DFT results

Ti2Ni2GeSi [P4mm] by hybrid DFT (HSE06) -> calculated band gap 0.00 eV
MgCuZn3O5 [Imm2] by hybrid DFT (HSE06) (remark: doubtful) -> calculated band gap 1.42 eV
RbNa2P [Pmmn], at the lattice parameters of CsNa2P by r2SCAN0 -> calculated band gap 1.50 eV
BaScF5 [P4/mmm] by B1WC -> calculated band gap 7.12 eV
SrSiF [R-3m] by mBJ -> calculated band gap 0.97 eV
Ca2Zn3Si [R-3m] by hybrid DFT (HSE06) -> calculated band gap 0.00 eV
yttrium nitride (YN) [P6_3/mmc], +4.5% shear, axes [1-100] and [11-20] by evGW0@r2SCAN -> calculated band gap 1.71 eV [experimental value: unstrained YN (Fm-3m): band gap = 1.5 eV]
Ti3Pt4 [I4/mmm], -1.6% strain applied along the [100] axis by DFT-PBEsol -> calculated band gap 0.00 eV
Li2HgSiSe4 [I-42m] by hybrid DFT (HSE06) -> calculated band gap 2.22 eV
Ca2CuO2I [R-3m] by hybrid DFT (HSE06) -> calculated band gap 3.64 eV
Zr3SSeTe4 [P3m1], +2% biaxial strain in (0001), no Poisson relaxation by hybrid DFT (HSE06) -> calculated band gap 0.00 eV
Kr [P63/mmc], at 3 GPa by HSE12s -> calculated band gap 9.10 eV [experimental value: Kr (solid, Fm-3m) at ambient pressure: band gap = 11.61 eV]
CrAl5 [P6_322], at the lattice parameters of MoAl5 by hybrid DFT (HSE06) -> calculated band gap 0.00 eV
rocksalt titanium carbide, -1% strain applied along the [111] axis by hybrid DFT (HSE06) -> calculated band gap 0.00 eV
Ga2PSb [R3m], +2.4% biaxial strain in (0001), no Poisson relaxation by DFT-PBEsol -> calculated band gap 0.00 eV
2H-molybdenum ditelluride [P6_3/mmc], +1% strain applied along the [11-20] axis by TASK -> calculated band gap 1.02 eV [experimental value: unstrained MoTe2 (2H, P63/mmc): band gap = 1.0 eV (indirect, bulk)]
Ca2Cu4Te3Se [Cm], at 1.5 GPa by DFT (LDA) -> calculated band gap 0.52 eV
Ag2HfZn3 [P4/mmm] by MS1 -> calculated band gap 0.00 eV
CsCaP [P4/nmm] by hybrid DFT (HSE06) -> calculated band gap 2.40 eV
platinum manganese (MnPt) [Pmma] by HSEsol (remark: not the ground state; doubtful) -> calculated band gap 0.00 eV [experimental value: MnPt (P4/mmm): band gap = 0 eV (metallic, no gap)]
Cu2HgSiSe4 [I-42m], -3% biaxial strain in the (001) plane by HISS+SOC -> calculated band gap 1.67 eV
Sr4PbSe5 [I4/m] by WC -> calculated band gap 2.13 eV
Y6MoO12 [R-3], -3% uniaxial strain along [11-20] by HSEsol -> calculated band gap 3.58 eV
Pb2Zn2BiSbF2 [P4mm] by hybrid DFT (HSE06) -> calculated band gap 0.00 eV
Rb2ScO6Cl [Fm-3m] by DFT (r2SCAN) -> calculated band gap 0.61 eV
Cu2Au2Ag [C2/c] by HSE03 -> calculated band gap 0.00 eV
ZrZn [P4/mmm] by r2SCAN+D3(BJ) -> calculated band gap 0.00 eV
CaY3Pt4Cd2 [C2] by DFT (LDA) -> calculated band gap 0.00 eV
SbF3 [Ama2] by rVV10 -> calculated band gap 4.43 eV [experimental value: optical gap = 4.3 eV (UV-vis-NIR absorption edge)]
BeMg4Se3Te2 [Imm2] by DFT (r2SCAN) -> calculated band gap 2.54 eV
BaMg2P2O8 [P-3] by RS-DDH -> calculated band gap 8.86 eV
CuAuSn [P4_2/mmc] by DFT (r2SCAN) -> calculated band gap 0.00 eV